Computed values

Nb2Re2STe7 (space group P3m1) by HSE06 (remark: doubtful) → spin polarisation near the Fermi level 13.48 %
beta-lutetium pyrosilicate, at 1.5 GPa by WC → calculated band gap 4.69 eV; vs measured: Lu2Si2O7 (C2/m) at ambient pressure: optical gap = 7.15 eV (10 K, exciton peak in synchrotron VUV luminescence excitation)
TaRuGe (space group P-6m2, #187) by PBEsol → lowest optical phonon at the zone centre (negative if imaginary) 116.7 cm⁻¹
Rb2NaFeBr6 (space group Immm, #71), spins parallel by PBEsol → largest spin moment on one atom 3.770 μB
RuFeP4 (space group P2/m, #10), +2% biaxial strain in the (001) plane by WC → calculated smallest direct gap 0.433 eV
dolomite-type Mg0.5Cd0.5CO3, -1.5% uniaxial strain along [11-20] by r2SCAN → mean electron effective mass 0.92 m_e
SrTa7O9 (space group P4/mmm, #123) by MACE-MPA-0 (machine-learned potential) → lowest optical phonon at the zone centre (negative if imaginary) -51.11 cm⁻¹
BiPSe3 (space group P2_1/m, #11), on the lattice of BiAsSe3 by evGW@r²SCAN → calculated band gap 0.73 eV
CaPd6Bi (space group Cmmm) by PBEsol → density of states within about 0.4 eV of the Fermi level 0.531 states/eV per atom
SnPtS3Te (space group P3m1, #156), -0.8% uniaxial strain along [11-20] by HSE06 → density of states within about 0.2 eV of the Fermi level 0.167 states/eV per atom
lead sulfide (space group Amm2, #38), +1.5% biaxial strain in the (001) plane by PET-OMAD-S (machine-learned potential) (remark: doubtful: it relaxed to a cell whose proportions differ from the given one's by over 8%) → volume 29.3 Å³/atom; vs measured: unstrained PbS (Fm-3m): volume = 26.15 Å³/atom (diffraction)
SnGeTe3 (space group P-31m, #162) by HSE06 → density of states within about 0.2 eV of the Fermi level 0.311 states/eV per atom
CrIr2 (space group C2/m, #12) by HISS → calculated band gap 0.00 eV
Al8N2AsP3Sb2 (space group C2) by r2SCAN → onset of strong absorption (10 per μm) 2.288 eV, reflectance at 589 nm 33.70 %, refractive index at 589 nm 3.765, extinction coefficient at 589 nm 0.106, refractive index at 193 nm 1.748, extinction coefficient at 193 nm 2.472
A15 V3Ge (space group Pm-3n) by TM → formation energy -0.44 eV/atom; vs measured: formation enthalpy = -141.2 kJ/mol (cubic, 298 K)
HfSn2PtSe8 (space group P2/m) by HSE06+D3 → density 6.712 g/cm³, mean distance to the nearest neighbour 2.583 Å, lattice constant a 6.303 Å, lattice constant b 7.449 Å, lattice constant c 6.548 Å, β of the conventional cell 90.54 °
Hf3Pb3C4Ge2 (space group Pmm2, #25) by r2SCAN (remark: doubtful: it includes the strain energy of another functional's geometry) → formation energy 0.64 eV/atom
Mg6TiO8 (space group Fm-3m) by r2SCAN → hole mass (harmonic mean over directions) 2.016 m_e
Ni3Au2Ga (space group Cmmm, #65) by PET-OMat-S (machine-learned potential) → bulk modulus 160 GPa
Hf4VSSe9 (space group P3m1), on the lattice of Hf4ZrSSe9 by rVV10 → calculated band gap 0.00 eV
scheelite-type calcium molybdate, +2% biaxial strain in the (001) plane by PBEsol → strain normal to the (001) plane -1.461 %
ordered TaWS3.5Te0.5 (space group P3m1, #156) by HSE06+D3(BJ) (remark: doubtful: it includes the strain energy of another functional's geometry) → formation energy -0.95 eV/atom
MgMoN2 (space group P63/mmc), +4.5% shear strain between [11-20] and [0001] by mTASK → calculated smallest direct gap 2.043 eV
K2Pd2CoS4 (space group Fmmm, #69), spins alternating (001) planes by PBEsol → largest spin moment on one atom 0.918 μB, energy relative to the ferromagnetic start -2.35 meV per Co atom
ordered Sr0.8Ba0.2O (space group I4/m, #87) by PBEsol → formation energy -2.78 eV/atom
In2Ga4AlP7 (space group R3m), at 4.5 GPa by HSE06 → calculated band gap 1.92 eV
LiCaCl3 (space group Cmc2_1, #36) by rev-vdW-DF2 → volume 22.3 Å³/atom
ilmenite CdSnO3 (space group R-3), -1.2% uniaxial strain along [1-100] by PBEsol → mean electron effective mass 0.17 m_e
Mg2GdPt9 (space group R-3m) by PBEsol+SOC → density of states within about 0.4 eV of the Fermi level 0.677 states/eV per atom, largest spin moment on one atom 6.716 μB, largest orbital moment on one atom, in size 0.092 μB
NbRu2Li (space group Fm-3m, #225) by r2SCAN → volume 14.1 Å³/atom
ordered Ba2CaSn0.5Ge0.5Te4 (space group C2/m, #12), +3% shear strain between [001] and [010] by r2SCAN → mean distance to the nearest neighbour 3.234 Å, shortest distance from Ca to its first shell of neighbours 3.177 Å, longest distance from Ca to its first shell of neighbours 3.293 Å
WSnSSe2Te (space group P3m1, #156) by rev-vdW-DF2 → density 7.331 g/cm³, mean distance to the nearest neighbour 2.671 Å, lattice constant a 3.550 Å, lattice constant c 25.74 Å, mean distance from the Sn site to its 6 nearest neighbours 2.673 Å